{"formula": "tetragonal TeTl", "sg": "I4/mcm", "xc": "r2SCAN+rVV10", "dNN(Te–Te) [Å]": 3.01, "shortest Tl–Te distance [Å]": 3.44}
{"formula": "rhombohedral GaGe3Mn4", "sg": "R3", "xc": "r2SCAN", "stiffness coefficient c15 [GPa]": -0.9}
{"formula": "tetragonal Br2Cl4CuRb2", "sg": "I4/mmm", "xc": "r2SCAN+rVV10 shifted to the HSE06 gap", "zero-frequency electronic refractive index": 1.99, "high-frequency relative permittivity": 3.98, "refractive index at 589 nm": 2.18, "Δn(λ → ∞)": 0.358, "refractive-index anisotropy at 589 nm": 0.442, "energy at which direct absorption first reaches 1 per micrometre [eV]": 2.24}
{"formula": "monoclinic AsPRh", "sg": "P21/c", "xc": "r2SCAN", "G [GPa]": 103, "Young's modulus E [GPa]": 255, "ν": 0.24, "crystallographic density Dx [g/cc]": 7.12, "bulk modulus [GPa]": 160, "elastic anisotropy index Aᵁ": 0.60}
{"formula": "monoclinic Ca9Fe2N8", "sg": "C2/m", "xc": "HSE06", "calculated smallest direct gap [eV]": 0.37}
{"formula": "double perovskite CrO6SbSr2", "sg": "C2/m", "xc": "r2SCAN+U", "m*_DOS (electrons) [m_0]": 0.72, "NC (300 K) [per cm³]": 1.5e+19, "ΔE to next CB (same spin) [eV]": 0.31, "effective mass of a hole (m*h) [m_0]": 3.4, "mdh* [m_0]": 4.4, "effective density of states in the valence band at room temperature [per cm³]": 2.3e+20}
{"formula": "Ti5MnCo4", "sg": "P4/mmm", "xc": "r2SCAN", "unscreened intraband plasma energy [eV]": 3.69, "minimum Drude plasma frequency over polarization directions [eV]": 3.02, "energy of the lowest-lying plasmon [eV]": 15.93, "solar absorptance at zero transmittance [%]": 47, "daylight transmittance of a 10 nm film [%]": 17, "spectral width of the hyperbolic regime [eV]": 0.00}
{"formula": "orthorhombic Al10Os2Yb", "sg": "Cmcm", "xc": "r2SCAN", "average volume per atom [Å³/atom]": 16, "measured": "volume = 16.24 Å³/atom (293 K, diffraction)"}
{"formula": "monoclinic AsGeTe2Th4", "sg": "P2/m", "xc": "r2SCAN+rVV10", "band center ε_5s − EF of occupied Te states [eV]": -12.49, "Te 5p orbital occupancy per atom": 4.3, "band center ε_5p − EF of occupied Te states [eV]": -4.28}
{"formula": "triclinic K2Np3O14Te2", "sg": "P-1", "xc": "r2SCAN+U", "enthalpy of formation [eV/atom]": -2.4}
{"formula": "monoclinic F4LiNp", "sg": "C2/c", "xc": "r2SCAN+U", "calculated energy band gap [eV]": 3.0}
{"formula": "LaPt2In3", "sg": "P6/mmm", "xc": "r2SCAN", "unscreened intraband plasma energy [eV]": 5.76, "minimum Drude plasma frequency over polarization directions [eV]": 5.68, "energy of the lowest-lying plasmon [eV]": 11.84, "−ε1/ε2 at 633 nm": 0.33, "solar absorptance at zero transmittance [%]": 39, "daylight transmittance of a 10 nm film [%]": 38}